First-principles data

* intermetallic Ta9Mn2Os4 [Cmm2]: DFT (PBE) highest spin magnetic moment among all atomic sites 1.290 Bohr magnetons
* CrN [I4/mmm], +2.4% biaxial strain in the (001) plane: PW91 highest spin magnetic moment among all atomic sites 2.069 Bohr magnetons [experiment: unstrained CrN (orthorhombic antiferromagnetic, Pnma): ordered moment = 2.36 μB (for Cr, neutron diffraction)]
* rutile manganese(II) fluoride [P42/mnm]: r2SCAN meta-GGA highest spin magnetic moment among all atomic sites 4.605 Bohr magnetons [experiment: ordered moment = 5 μB (rutile, for Mn)]
* magnesium manganese telluride (MgMnTe2) [Cm], ε_[001] = +1.5%, uniaxial: DFT (PBEsol) highest spin magnetic moment among all atomic sites 4.137 Bohr magnetons, strain energy per atom 0.841 meV/atom, uniaxial stress (+ tensile, − compressive) 0.575 GPa